{"formula": "ZnSnO3", "sg": "R32", "case": "Ge substituting for Sn, 7.14% Ge", "measured": "undoped ZnSnO3 (R-3): band gap 3.7 eV (powder, optical absorption)", "xc": "HSE", "calculated widest gap near the Fermi level [eV]": 3.128, "calculated gap between filled and empty levels [eV]": 3.128}
{"formula": "Zn6RuFe", "sg": "Cmcm", "xc": "HSE12s", "remark": "not the ground state", "calculated band gap [eV]": 0.0}
{"formula": "CoFeZr4", "sg": "I422", "case": "neutral Co-on-Fe antisite, 24-atom cell", "xc": "BEEF-vdW", "density of states within about 0.4 eV of the Fermi level [states/eV per atom]": 1.093}
{"formula": "MgSn3Zn2O6", "sg": "Cm", "case": "neutral Sn vacancy (site 1 of 3), 24-atom cell, from the pure elements", "xc": "rVV10", "formation energy [eV]": 4.6}
{"formula": "PtScY", "sg": "P31m", "case": "Ti at the Y position, 1 in 9", "xc": "r²SCAN", "lattice constant a [Å]": 7.045, "lattice constant c [Å]": 4.639, "mean distance from the doped site to its 15 nearest neighbours [Å]": 3.309, "change in volume per atom [%]": -1.738}
{"formula": "Ta5Ba2O9", "sg": "P4/mmm", "case": "S at the O position (site 1 of 4), 1 in 18", "xc": "r²SCAN", "density of states within about 0.4 eV of the Fermi level [states/eV per atom]": 0.179}
{"formula": "Y4Ge2N", "sg": "I4/mmm", "case": "(001)-oriented surface, 15.1 Å film", "xc": "TM", "density of states within about 0.2 eV of the Fermi level [states/eV per atom]": 0.631}
{"formula": "InScS3", "sg": "Cc", "case": "Cl at the S position (next to 2 In and 1 Sc), 1 in 18", "xc": "HSE06+D3(BJ)", "calculated widest gap near the Fermi level [eV]": 2.483, "calculated gap between filled and empty levels [eV]": 0.000}
{"formula": "GaIn2AlTeSeS2", "sg": "Pm", "xc": "GGA-PBEsol", "mean distance from In to its 4 nearest neighbours [Å]": 2.631, "mean distance from Al to its 4 nearest neighbours [Å]": 2.515}
{"formula": "HgZn2CdTe4", "sg": "I-4", "xc": "WC", "volume [Å³ per atom]": 31}
{"formula": "AlCoRuHf", "sg": "F-43m", "case": "Ga at the Al position, 1 in 8", "xc": "r2SCAN+SOC", "substitution energy [eV]": 0.5}
{"formula": "Sn2In4Ag3Au3Pd3", "sg": "R3", "xc": "r2SCAN+SOC", "density of states within about 0.4 eV of the Fermi level [states/eV per atom]": 0.310}
{"formula": "TiNi4P2", "sg": "P42/mnm", "case": "(001) surface, 5.3 Å film", "xc": "HISS", "work function [eV]": 4.7}
{"formula": "Zn4Au2Mg3", "sg": "C2/m", "case": "Cd at the Zn position (next to 2 Au, 6 Mg and 2 Zn), 1 in 16", "xc": "HSE", "density of states within about 0.4 eV of the Fermi level [states/eV per atom]": 0.221}
{"formula": "MoN", "sg": "P31c", "case": "Pt at the Mo position (site 1 of 2), 1 in 24", "xc": "GGA-PBEsol", "remark": "doubtful: a reported test of magnetic order or of stability may not show what is said of it", "substitution energy [eV]": 4.2}
{"formula": "AgCdY10", "sg": "I4/mmm", "xc": "LDA", "density of states within about 0.4 eV of the Fermi level [states/eV per atom]": 1.308, "energy of mixing from Y5Ag and Y5Cd in the P4/mmm structure [meV/atom]": 2.070}
{"formula": "CoYGe2", "sg": "Cmcm", "case": "(001)-oriented surface, 4.1 Å film", "xc": "SOGGA", "work function [eV]": 4.1}
{"formula": "Mg2SrO3", "sg": "Immm", "xc": "HSE", "calculated smallest direct gap [eV]": 4.994}
{"formula": "V2ZrTe6", "sg": "C2/m", "case": "ultrathin sheet, 1 layer", "xc": "optB88-vdW", "remark": "doubtful: it includes the strain energy of another functional's geometry", "formation energy [eV per atom]": -0.4}
{"formula": "CaC2-type BaO2", "case": "B at the O position, 1 in 16", "xc": "r²SCAN", "net spin moment of the cell [μB]": 1, "largest spin moment on one atom [μB]": 0.080}
{"formula": "Zn4Hg3CdTe8", "sg": "Pmm2", "xc": "r²SCAN", "lattice constant a [Å]": 4.472, "lattice constant b [Å]": 8.968, "lattice constant c [Å]": 12.72}
{"formula": "Ti2La4N4Te3S", "sg": "Amm2", "xc": "GGA-PBEsol", "volume [Å³ per atom]": 20}
{"formula": "Ga4Co5Mn", "sg": "P4/mmm", "case": "(101)-oriented surface, 11.1 Å film", "xc": "GGA-PBEsol", "surface energy [J/m²]": 2.6}
{"formula": "TaScBa2O6", "sg": "P4/mmm", "xc": "r²SCAN", "lattice constant a [Å]": 4.108, "lattice constant c [Å]": 8.335}
{"formula": "Ag3RhCa4", "sg": "R-3m", "xc": "TM", "density of states within about 0.2 eV of the Fermi level [states/eV per atom]": 0.472}
{"formula": "Sc2S3", "sg": "P-3m1", "xc": "HSE06+D3", "volume [Å³ per atom]": 22}
{"formula": "CuAgYLa", "sg": "F-43m", "xc": "GGA-PBEsol", "density of states within about 0.4 eV of the Fermi level [states/eV per atom]": 0.944}
{"formula": "VW2Si6", "sg": "C222", "case": "(001) surface, 6.4 Å film", "xc": "optB88-vdW", "remark": "doubtful: it includes the strain energy of another functional's geometry", "surface energy [J/m²]": 2.2}
{"formula": "SrGaSb", "sg": "Pnma", "case": "(010) surface, 9.7 Å film", "xc": "HSE", "ionization potential [eV]": 3.7}
{"formula": "GaCuMn", "sg": "P-6m2", "case": "(11-20)-oriented surface, 6.1 Å film", "xc": "HSEsol", "net magnetic moment [μB per atom]": 1.4}
{"formula": "Hf3ZrC2N2", "sg": "R3m", "case": "(11-20) surface, 4.8 Å film", "xc": "vdW-DF-cx", "remark": "doubtful: it includes the strain energy of another functional's geometry", "surface energy [J/m²]": 3.8}
{"formula": "MoTiW2Te8", "sg": "Pmm2", "case": "Sb at the Ti position, 1 in 4", "xc": "r2SCAN+rVV10", "lattice constant a [Å]": 3.600, "lattice constant b [Å]": 14.12, "lattice constant c [Å]": 6.243, "mean distance from the doped site to its 6 nearest neighbours [Å]": 2.937, "change in volume per atom [%]": 1.488}